At the PET-OMat-S (machine-learned potential) level, ZnCoMn2 (P4mm) shows a volume per atom of 11.9 Å3/atom.

According to PBEsol, indium(III) antimonide (Cmcm) (biaxial ε∥ = +2.4%, (010) plane) (remark: doubtful: it relaxed to a cell whose proportions differ from the given one's by over 8%) has a volume per atom of 28.0 Å3/atom. Experimentally, unstrained InSb (F-43m) has a volume of 34.12 Å³/atom (diffraction).

According to SevenNet-0 (machine-learned potential), NiMnCo2B2 (Fmm2) has a volume per atom of 8.8 Å3/atom.

According to PET-MAD-S 1.6 (machine-learned potential), LaCN2F (P2_1/m) has a volume per atom of 13.5 Å3/atom.

At the HSE06 level, NiCoNbSi2 (I-4m2) (remark: doubtful) shows a volume per atom of 12.9 Å3/atom.

At the PBEsol level, W2GaCuO8 (C2/c) shows a volume per atom of 10.6 Å3/atom.

At the PBEsol level, ordered Hf0.5Zr0.5GeO4 (I-4m2) (biaxial ε∥ = -3%, (100) plane) shows a volume per atom of 11.2 Å3/atom.

According to LAK, Co3Mn (Pm-3m) has a volume per atom of 12.7 Å3/atom.